{"formula": "YMnAl", "case": "(100) film, about 10 Å thick (on the ordered crystal's own axes), with Pb for the outermost Al", "xc": "DFT (PBEsol)", "net magnetic moment μ [μ_B/atom]": 0.80}
{"formula": "alpha-bismuth ferrite", "xc": "DFT (PBE)", "remark": "not the ground state", "net magnetic moment μ [μ_B/atom]": 0.78, "measured": "BiFeO3 (perovskite): saturation moment per atom = 0.01 μB (in a saturating field, 5 K, weak ferromagnetism of canted antiferromagnet, epitaxial film, SQUID magnetometry)"}
{"formula": "Ti2CrN3", "sg": "Immm, orthorhombic", "case": "(001) surface plane, slab thickness = 8.8 Å", "xc": "r2SCAN meta-GGA", "net magnetic moment μ [μ_B/atom]": 0.41}
{"formula": "Cd2Mn3Te5", "sg": "R3m, rhombohedral", "case": "(11-20) surface plane, slab thickness = 4.5 Å", "xc": "DFT (PBE)", "remark": "not the ground state", "net magnetic moment μ [μ_B/atom]": 1.50}
{"formula": "Mn2FeCoNi12", "sg": "I4/mmm, tetragonal", "xc": "PBE+rVV10L", "net magnetic moment μ [μ_B/atom]": 1.16}
{"formula": "CrGeTe2", "sg": "P-3m1", "case": "(10-10) surface, 10.8 Å film", "xc": "DFT (PBE)", "net magnetic moment μ [μ_B/atom]": 1.00}
{"formula": "Cu3FeSb2", "sg": "P4mm, tetragonal", "xc": "DFT (PBE)", "net magnetic moment μ [μ_B/atom]": 0.45}
{"formula": "cobalt", "sg": "Fm-3m, cubic", "case": "(111) surface plane, slab thickness = 8.0 Å", "xc": "PW91", "net magnetic moment μ [μ_B/atom]": 1.64}
{"formula": "Rh3CoNi2", "sg": "R32, rhombohedral", "xc": "LDA (VWN)", "net magnetic moment μ [μ_B/atom]": 0.84}
{"formula": "HfNb2TiO8", "sg": "Cmm2", "xc": "r2SCAN meta-GGA", "net magnetic moment μ [μ_B/atom]": 0.17}
{"formula": "manganese phosphorus trisulfide", "sg": "C2/m, monoclinic", "xc": "DFT (PBE)", "remark": "not the ground state", "net magnetic moment μ [μ_B/atom]": 0.99}
{"formula": "LaMn2Ge2", "sg": "I4/mmm, tetragonal", "case": "(101) surface plane, slab thickness = 3.8 Å", "xc": "DFT (PBEsol)", "net magnetic moment μ [μ_B/atom]": 1.34}
{"formula": "FeCo3Ni4B4", "sg": "Amm2, orthorhombic", "xc": "DFT (PBEsol)", "net magnetic moment μ [μ_B/atom]": 0.35}
{"formula": "L10 FeNi", "sg": "P4/mmm, tetragonal", "xc": "WC", "net magnetic moment μ [μ_B/atom]": 1.56, "measured": "Fe0.5Ni0.5 (alloy, Fm-3m): saturation moment per atom = 1.69 μB (experimental value quoted from Swartzendruber et al.)"}
{"formula": "rutile vanadium dioxide", "case": "(001) surface plane, slab thickness = 4.3 Å", "xc": "DFT (PBE)", "net magnetic moment μ [μ_B/atom]": 0.11}
{"formula": "TiFeS2", "sg": "P-3m1", "xc": "RPBE", "remark": "doubtful", "net magnetic moment μ [μ_B/atom]": 0.58}